First-principles data

With PBE, we obtain for wurtzite MgO (space group P6_3mc, No. 186) (remark: doubtful: it includes the strain energy of another functional's geometry) a ΔE relative to the B1 phase of 69.20 meV atom⁻¹.
With LDA, we obtain for CuCoAl2 (space group Fm-3m) (on the lattice of IrCoAl2) a magnetic moment of 0.00 μB/atom.
Calculations on Co2VSi (space group Fm-3m) (on the lattice of Co2FeSi) with WC yield an electronic DOS in a window of about ±0.2 eV centered on the Fermi energy of 1.004 states/eV per atom, a mean carrier speed at the Fermi energy of 1.924 10⁵ m/s, a spin polarization near the Fermi level of 25.96 % and a largest on-site spin moment of 0.980 Bohr magnetons.
Calculations on trigonal Al2Ga3BiN6 (space group P3m1, No. 156) with PBE+D3(BJ) (remark: doubtful: it includes the strain energy of another functional's geometry) yield a ΔEf of -0.56 eV/atom.
Calculations on cubic Si5Ge3 (space group P-43m, No. 215) (under an applied pressure of 0.5 GPa) with PBE+D2 yield a frequency of the lowest Γ-point optical mode (negative values denote imaginary frequencies) of 91.88 cm^-1.
With PBEsol, we obtain for In7P5As2 (space group Imm2) (Imm2 order with 43% unlike pairs) an energy per atom referenced to the Imm2-ordered phase with 29% unlike pairs of 0.220 meV atom⁻¹.
With AM05, we obtain for trigonal TiO2 (space group P3_221, No. 154) (+1.5% equibiaxial strain in (0001)) a me* of 1.14 m_0. Experiment gives unstrained TiO2 (anatase, I41/amd) an electron mass of 1 m_e (approximate).
Calculations on monoclinic Nb3HfSi4 (space group Pm, No. 6) with PBE yield a volume per atom of 15.9 Å³ per atom.
With TPSS, we obtain for Pd (space group Fm-3m) a volume per atom of 14.9 Å³ per atom. Experiment gives it a volume of 14.75 Å³/atom (diffraction).
With LDA, we obtain for orthorhombic MnCd3Te4 (space group Pmm2, No. 25) (ε_biax = +4.5% in the (001) plane, all other strains zero) a theoretical band-gap energy of 0.49 eV.
With MACE-MPA-0 (machine-learned potential), we obtain for orthorhombic Ti3HfSi8 (space group Imm2, No. 44) a frequency of the lowest Γ-point optical mode (negative values denote imaginary frequencies) of 133.5 cm^-1.
Calculations on GaAlBi2 (space group P-4m2) (-2% uniaxial strain along [001]) with PBE (remark: doubtful; without LO-TO splitting) yield a highest-frequency Γ mode without LO–TO splitting of 274 cm^-1.
With MACE-MPA-0 (machine-learned potential), we obtain for tetragonal Al2RhIr (space group P4/mmm, No. 123) a bulk modulus B of 231 GPa.
With PBEsol, we obtain for trigonal LuScO3 (space group P3m1, No. 156) (-3% strain applied along the [1-100] axis) a strain-induced change in total energy of 1.416 meV atom⁻¹ and an axial stress under uniaxial loading (tensile positive) of -1.863 GPa.
With PBEsol, we obtain for tetragonal NbTaNa2O6 (space group P4/mmm, No. 123) a ΔEf of -2.65 eV/atom.
Calculations on trigonal HfAl2MgO6 (space group P-3m1, No. 164) with WC yield a theoretical smallest valence-to-conduction band gap at the same k-point of 2.352 eV.
Calculations on tetragonal NbFeBa2O6 (space group P4/mmm, No. 123) (-3% equibiaxial strain in (110)) with PET-OMat-S (machine-learned potential) (remark: not the ground state) yield a strain-induced change in total energy of 23.03 meV atom⁻¹ and a mean in-plane stress σ∥ (positive = tensile) of -9.240 GPa.
With PBEsol, we obtain for monoclinic Si3GeO8 (space group P2, No. 3) a me* of 0.43 m_0.
With GW (G0W0 from PBE), we obtain for c-BN a theoretical band-gap energy of 6.07 eV. In experiments on it, the band gap is 6.17 eV (cubic, single crystal, indirect, estimated from luminescence, cathodoluminescence).
With PBEsol, we obtain for beta-Nb2N a length of lattice vector a of 5.263 Å, a unit cell dimension c of 4.950 Å, a crystallographic density Dx of 8.383 g/cm3, a mean NN distance of 2.146 Å, a smallest first-neighbour distance of nitrogen of 2.145 Å and a d_max from N to its first coordination shell of 2.149 Å. In the lab, Nb2N (P-31m) shows a = 5.267, c = 4.987 Å. In the lab, Nb2N (hexagonal close-packed, P63/mmc) shows a density of 8.08 g/cm³ (pycnometry).
With PBE, we obtain for Ta2CN (space group Imm2) (Imm2 order with 75% unlike pairs) (remark: doubtful: it includes the strain energy of another functional's geometry) an energy per atom referenced to the Imm2-ordered phase with 62% unlike pairs of -6.006 meV atom⁻¹.
With LDA, we obtain for orthorhombic ZnCd2SeTe2 (space group Imm2, No. 44) a volume per atom of 28.8 Å³ per atom.
Calculations on tetragonal Al8Co4Y (space group I4/mmm, No. 139) with PET-OMat-S (machine-learned potential) yield a frequency of the lowest Γ-point optical mode (negative values denote imaginary frequencies) of 121.4 cm^-1.
Calculations on tetragonal TaAlO4 (space group I-4m2, No. 119) with PBEsol yield a static εr of 16.0.